Simulation summary

[DFT-PBEsol] Ni2PdBe3 (P4/mmm): mean atomic volume = 9 A^3/atom
[vdW-DF-cx] Cs2AgYCl6 (Fm-3m): mean atomic volume = 30 A^3/atom
[DFT (r2SCAN)] Sc2Hf2N2S3 (R-3m): mean atomic volume = 16 A^3/atom
[DFT (r2SCAN)] NaYPt2As2 (P6_3/mmc): mean atomic volume = 21 A^3/atom
[r2SCAN+rVV10] LaAs2 (P1): mean atomic volume = 25 A^3/atom [expt.: LaAs2 (Cc): volume 24.90 Å³/atom (295 K, diffraction)]
[r2SCAN+rVV10] Pb2SnGeTe4 (Cmmm): mean atomic volume = 32 A^3/atom
[r2SCAN+rVV10] KCu4As2 (R-3m): mean atomic volume = 18 A^3/atom
[DFT (r2SCAN)] potassium sodalite (K4Al3Si3O12Cl): mean atomic volume = 17 A^3/atom
[DFT (r2SCAN)] Li2BaGeSe4 (I-42m): mean atomic volume = 26 A^3/atom
[DFT (r2SCAN)] Zr2B2C (R-3m): mean atomic volume = 11 A^3/atom
[DFT (r2SCAN)] TlCuZrS3 (Cmcm): mean atomic volume = 22 A^3/atom
[DFT (r2SCAN)] MgBeC (P6_3/mmc): mean atomic volume = 10 A^3/atom